First-principles data

With DFT-r2SCAN, we obtain for MnHg (P4/mmm) a theoretical bandgap energy of 0.0 eV. In experiments on MnHg (Pm-3m), the band gap is 0 eV (metallic, no gap).
With DFT-HSE06, we obtain for As2O3 (arsenic trioxide) (Fdd2) a theoretical bandgap energy of 4.8 eV. Experiment gives As2O3 (monoclinic, P21/c) a band gap of 4.0 eV.
With DFT-r2SCAN, we obtain for KMn2ScS4 (P-3m1) a theoretical bandgap energy of 1.7 eV.
With DFT-HSE06, we obtain for Ba2LuBiO6 (Fm-3m) a theoretical bandgap energy of 3.4 eV.
Calculations on Ca2AcRuO6 (P21) with DFT-r2SCAN yield a theoretical bandgap energy of 1.4 eV.
With DFT-HSE06, we obtain for alpha-uranium trioxide (P-3m1) a theoretical bandgap energy of 3.1 eV. Experimentally, UO3 (P-3m1) has a band gap of 2.26 eV (film, UV-vis spectroscopy).
Calculations on Cu2Be4S3 (P-4m2) with DFT-PBE yield a theoretical bandgap energy of 0.0 eV.
With r2SCAN+rVV10, we obtain for TaNb2MoS2 (P4mm) a theoretical bandgap energy of 0.0 eV.
With optB86b-vdW, we obtain for paraelectric antimony sulfoiodide (Pnma) a theoretical bandgap energy of 1.3 eV. Experiment gives SbSI (Pnma) an optical gap of 1.95 eV (paraelectric, 300 K, optical absorption edge).
With DFT-HSE06, we obtain for LiScS2 (R-3m) a theoretical bandgap energy of 2.5 eV.
With DFT-r2SCAN, we obtain for Mg(BF4)I (C2/c) a theoretical bandgap energy of 4.6 eV.
With DFT-r2SCAN, we obtain for La5OsS3Cl (Cm) (spin-restricted) a theoretical bandgap energy of 0.0 eV.
With DFT-HSE06, we obtain for Ba2LaGaS5 (Ima2) a theoretical bandgap energy of 2.9 eV.
With DFT-HSE06, we obtain for BaPbTi2O6 (R3m) a theoretical bandgap energy of 3.7 eV.
With DFT-HSE06, we obtain for Ca5Se4I2 (P-3m1) a theoretical bandgap energy of 3.2 eV.
Calculations on La3SbO3F3 (R3m) with DFT-HSE06 yield a theoretical bandgap energy of 1.8 eV.
With DFT-HSE06, we obtain for ZnPdF6 (R-3) a theoretical bandgap energy of 3.9 eV.
With DFT (LDA), we obtain for Ag3PO4 (silver phosphate) (Cm) a theoretical bandgap energy of 0.0 eV.
With DFT-HSE06, we obtain for CdAu2SiTe4 (I-4) a theoretical bandgap energy of 0.6 eV.
Calculations on CdSO4 (cadmium sulfate) (Cmcm) with an optimally tuned hybrid with spin-orbit coupling yield a theoretical bandgap energy of 6.9 eV.
Calculations on Tl2InBSe6 (P1) with DFT-HSE06 yield a theoretical bandgap energy of 1.9 eV.
Calculations on Cs5S2Cl (P21/c) with DFT-HSE06 yield a theoretical bandgap energy of 3.0 eV.
With r2SCAN+D4, we obtain for Se6Br3Cl (P1) a theoretical bandgap energy of 1.1 eV.
With DFT-HSE06, we obtain for Tl2PbCdSe4 (I222) a theoretical bandgap energy of 0.2 eV.